| Crystal | Space group | Method | Result | observed |
|---|---|---|---|---|
| orthorhombic Rb3Mg2ZnAs3 | #63 | HSE06+D3 | computed smallest direct gap 1.37 eV; computed band gap in the presence of spin-orbit coupling 1.28 eV; density 3.80 g/cc; formation energy with respect to competing phases 142 meV/atom | - |
| proustite (Ag3AsS3) | - | HSE06 | computed smallest direct gap 2.47 eV; computed band gap in the presence of spin-orbit coupling 1.89 eV | smallest direct gap = 2.17 eV (optical absorption), band gap = 2.0 eV (approximate) |
| zinc blende GaN | - | HSE06+D3 | computed smallest direct gap 3.17 eV; computed band gap in the presence of spin-orbit coupling 3.16 eV; density 6.25 g/cc; formation energy with respect to competing phases 10 meV/atom | band gap = 3.3 eV (cubic), band gap = 3.3 eV (zincblende, 0 K, direct), density = 6.095 g/cm³ (zincblende) |
| monoclinic SbAs3O6 | #4 | HSE06 | computed smallest direct gap 4.92 eV | - |
| monoclinic KNaMgSnSe4 | #15 | HSE06 | computed smallest direct gap 1.88 eV | - |
| α-rhombohedral B | - | HSE06 | computed smallest direct gap 2.50 eV | B (amorphous): smallest direct gap = 2.08 eV (298 K, onset of direct absorption, tentative assignment, 0.37 um film, optical absorption) |
| tetragonal In4SbAsP2 | #121 | HSE06 | computed smallest direct gap 0.67 eV; computed band gap in the presence of spin-orbit coupling 0.53 eV | - |
| monoclinic AcB3O6 | #15 | HSE06 | computed smallest direct gap 7.22 eV | - |